Computed values

Sn₂Ba₂TeS₃ (P1) / DFT (r2SCAN) / atomic volume 30.7 Å³ per atom
K2MoO3F2 (Pna21) / DFT (r2SCAN) / atomic volume 15.4 Å³ per atom
SnZr₂O₅ (P2₁/c) / DFT (r2SCAN) / atomic volume 13.3 Å³ per atom
Ti₂ZrS₆ (R3̄) / r²SCAN+rVV10 / atomic volume 20.5 Å³ per atom
marcasite-type RuTe2 (Pnnm) / DFT (r2SCAN) / atomic volume 23.1 Å³ per atom; vs lab value: volume = 22.66 Å³/atom (diffraction)
ZnAgLaAsP (P3m1) / DFT (r2SCAN) / atomic volume 21.9 Å³ per atom
RbCl5 (Fmm2) / DFT (r2SCAN) / atomic volume 32.4 Å³ per atom
yttrium selenide fluoride (P6₃/mmc) / DFT (r2SCAN) / atomic volume 21.4 Å³ per atom; vs lab value: YSeF (Pnma): volume = 21.28 Å³/atom (diffraction)